compound & space group & system & functional & remark & magnetic moment [μB per atom] & expt. \\
\hline
NiCoS$_{2}$ & P$\bar{4}$m2, no. 115 & - & r2SCAN+SOC & not the ground state & 0.55 & - \\
CsTbS$_{2}$ & P6$_{3}$/mmc, no. 194 & - & r2SCAN & - & 1.50 & - \\
Pd$_{2}$Ni & I4/mmm, no. 139 & +2% uniaxial strain along [001] & r2SCAN & - & 0.54 & - \\
Ba$_{2}$SrRuSe$_{6}$ & I4/m, no. 87 & - & PBEsol & - & 0.07 & - \\
Ca$_{2}$RuZnO$_{6}$ & I4/m, no. 87 & - & optB86b-vdW & - & 0.20 & - \\
Ba$_{2}$FeInO$_{6}$ & Fm$\bar{3}$m, no. 225 & - & PBEsol+SOC & not the ground state & 0.31 & - \\
Ni$_{4}$Cu$_{3}$ & R3, no. 146 & on the lattice of Pt4Cu3 & r2SCAN & - & 0.37 & - \\
PtNi2Al & I-4m2 & - & LDA & - & 0.00 & - \\
Cs$_{2}$VI$_{3}$F & Immm, no. 71 & +3% uniaxial strain along [010], other dimensions held & LDA & - & 0.43 & - \\
Ti$_{4}$S$_{3}$O$_{3}$ & C2, no. 5 & - & BLYP & - & 0.07 & - \\
VGeO4 & I-4 & -3% uniaxial strain along [001] & PBEsol & - & 0.17 & - \\
Heusler MnFe$_{2}$Si & - & - & HSE06 & - & 2.22 & saturation moment per atom 0.625 μB (isothermal magnetization at 100 K) \\
CoNi$_{2}$Ga & P4/mmm, no. 123 & - & HISS & doubtful: the cell isn't fully relaxed & 0.90 & - \\
VWSe2Te2 & P-6m2 & - & SOGGA & - & 0.16 & - \\
GeCu$_{2}$O$_{4}$ & C2/c, no. 15 & - & r2SCAN+D3(BJ) & - & 0.00 & - \\
VSn2Se4Te2 & C2/m & - & r2SCAN+rVV10 & not the ground state & 0.20 & - \\
Ca$_{4}$Fe & Pm$\bar{3}$m, no. 221 & on the lattice of Ca4Pt & HSE06 & - & 0.50 & - \\
BaRuPb$_{2}$O$_{6}$ & R$\bar{3}$, no. 148 & on the lattice of CaRuPb2O6 & r2SCAN & - & 0.20 & - \\
CuSeO$_{3}$ & P$\bar{1}$, no. 2 & on the lattice of AgSeO3 & vdW-DF-cx & - & 0.07 & unstrained CuSeO3 (Pnma): saturation moment per atom 0.14 μB (powder, magnetometry) \\
Rb2MnF4 & I4/mmm & - & HSE06 & not the ground state & 0.71 & - \\
VFeRhPt & Pmmm & - & LDA & doubtful & 0.43 & - \\
Ba3NiO4 & R-3c & - & r2SCAN & - & 0.25 & - \\
TiVI6 & P-31m & - & PBEsol+SOC & not the ground state & 0.34 & - \\
Ni$_{3}$Ag & Pm$\bar{3}$m, no. 221 & on the lattice of Ni3In & rVV10 & - & 0.39 & - \\
Ba$_{2}$RuInO$_{6}$ & Fm$\bar{3}$m, no. 225 & - & HSE06 & not the ground state & 0.30 & - \\
LaCo$_{2}$SbAs & Fmm2, no. 42 & - & r2SCAN+rVV10 & - & 0.38 & - \\
MnCoB & Ima2, no. 46 & - & AM05 & - & 0.73 & - \\
MnGaGe & P4/nmm, no. 129 & - & vdW-DF & - & 0.80 & saturation moment per atom 0.553 μB (Cu2Sb type) \\
Mn4Pt4BiSb3 & P-43m & - & r2SCAN & - & 1.39 & - \\
InMnGaF6 & P312 & -1.5% biaxial strain in the (0001) plane & r2SCAN+rVV10 & - & 0.56 & - \\
GdNbO$_{4}$ & I4$_{1}$/amd, no. 141 & on the lattice of GdVO4 & r2SCAN & - & 1.17 & - \\
MnCo$_{2}$Al$_{3}$ & P4/mmm, no. 123 & - & LDA & - & 0.29 & - \\